First-principles data

[PBE] Zr3Al3C5 (space group P63/mmc, no. 194), +3% uniaxial deformation along [0001]: electronic density of states near the Fermi level (within about 0.4 eV) = 0.095 states/eV per atom
[vdW-DF-cx] Sn5SbAs6 (space group Cm, no. 8), (100)-plane biaxial strain: -0.5%: electronic density of states near the Fermi level (within about 0.4 eV) = 0.398 states/eV per atom
[PBE] NbWV2O8 (space group P2/m, no. 10), -1.5% uniaxial deformation along [100]: electronic density of states near the Fermi level (within about 0.4 eV) = 0.501 states/eV per atom, degree of spin polarisation around EF = 69.83 %, maximum local spin moment = 1.634 Bohr magnetons, elastic strain energy = 1.212 meV atom⁻¹, longitudinal stress in uniaxial tension (+) or compression (−) = -2.172 GPa
[r²SCAN+rVV10] Mo3ReS5Se3 (space group P3m1, no. 156): electronic density of states near the Fermi level (within about 0.4 eV) = 0.272 states/eV per atom
[PBEsol] RuFe2Pt (space group P4/mmm, no. 123), uniaxial [110] strain of +1.6%, laterally clamped: electronic density of states near the Fermi level (within about 0.4 eV) = 1.027 states/eV per atom, maximum local spin moment = 2.583 Bohr magnetons, longitudinal stress in uniaxial tension (+) or compression (−) = 6.053 GPa
[LDA] TiN (space group P63/mmc): electronic density of states near the Fermi level (within about 0.4 eV) = 0.475 states/eV per atom
[PBE] BaMn2As2 (space group I4/mmm), no spin: electronic density of states near the Fermi level (within about 0.4 eV) = 1.315 states/eV per atom, total energy relative to the ferromagnetically initialized calculation = 283.7 meV per Mn atom
[PBE] Pt4GeSi3 (space group Pmc21, no. 26), uniaxial [010] strain of +2%, laterally clamped (remark: doubtful: the average over energy may be far from the value at the Fermi level itself, and can even change the other way): electronic density of states near the Fermi level (within about 0.4 eV) = 0.279 states/eV per atom
[PW91] W2GeSiO8 (space group P3m1, no. 156) (remark: doubtful): electronic density of states near the Fermi level (within about 0.4 eV) = 0.267 states/eV per atom
[PBEsol] RhCo3 (space group P-6m2, no. 187), pressurized to 20 GPa: electronic density of states near the Fermi level (within about 0.4 eV) = 1.112 states/eV per atom, maximum local spin moment = 1.534 Bohr magnetons
[LDA] high-temperature V3O5 (space group C2/c), -1% biaxial strain in the (001) plane: electronic density of states near the Fermi level (within about 0.4 eV) = 0.701 states/eV per atom, degree of spin polarisation around EF = 63.47 %, maximum local spin moment = 1.477 Bohr magnetons [experimental value: unstrained V3O5 (P2/c): ordered moment 1.05 μB (for V, 1.5 K, neutron powder diffraction)]
[GFN1-xTB (tight binding)] Ge5Si6C5 (space group Cm, no. 8): electronic density of states near the Fermi level (within about 0.4 eV) = 0.128 states/eV per atom
[PBE] TaCo2Al (space group P4/mmm), no spin: electronic density of states near the Fermi level (within about 0.4 eV) = 0.937 states/eV per atom
[LDA] TaNbN2 (space group Imm2, no. 44): electronic density of states near the Fermi level (within about 0.4 eV) = 0.097 states/eV per atom
[PBE] HfZrMo4N6 (space group P3m1, no. 156), under biaxial strain of +1.6% in the (0001) plane, other dimensions fixed: electronic density of states near the Fermi level (within about 0.4 eV) = 0.415 states/eV per atom, elastic strain energy = 10.57 meV atom⁻¹, average in-plane stress (tensile positive) = 9.657 GPa
[LDA] Ag5Cu2Al5 (space group P3m1): electronic density of states near the Fermi level (within about 0.4 eV) = 0.318 states/eV per atom
[rev-vdW-DF2] NbWSe4 (space group P-3m1, no. 164), with the lattice vectors of NbWS4 (remark: doubtful): electronic density of states near the Fermi level (within about 0.4 eV) = 0.402 states/eV per atom
[PBE] Ti2SiGe (space group P21/m, no. 11), (001)-plane biaxial strain: +1%: electronic density of states near the Fermi level (within about 0.4 eV) = 0.452 states/eV per atom
[PBE] Hf2SnNbO8 (space group Amm2) (remark: doubtful): electronic density of states near the Fermi level (within about 0.4 eV) = 0.220 states/eV per atom
[PBE] RuCo2PtSi8 (space group R3m, no. 160), (0001)-plane biaxial strain: -2%: electronic density of states near the Fermi level (within about 0.4 eV) = 0.336 states/eV per atom, elastic strain energy = 6.504 meV atom⁻¹, average in-plane stress (tensile positive) = -2.907 GPa
[PBEsol] Hf3VO8 (space group Cmmm, no. 65), with the lattice vectors of Hf3ZrO8 (remark: doubtful): electronic density of states near the Fermi level (within about 0.4 eV) = 0.216 states/eV per atom, degree of spin polarisation around EF = 99.57 %
[AM05] Sc12MnCoTe4 (space group P-62m, no. 189), pressurized to 8 GPa: electronic density of states near the Fermi level (within about 0.4 eV) = 0.947 states/eV per atom
[MS2] Cu6SeS5 (space group P3m1): electronic density of states near the Fermi level (within about 0.4 eV) = 0.315 states/eV per atom
[rVV10] WTi3Se5Te3 (space group P3m1, no. 156): electronic density of states near the Fermi level (within about 0.4 eV) = 0.564 states/eV per atom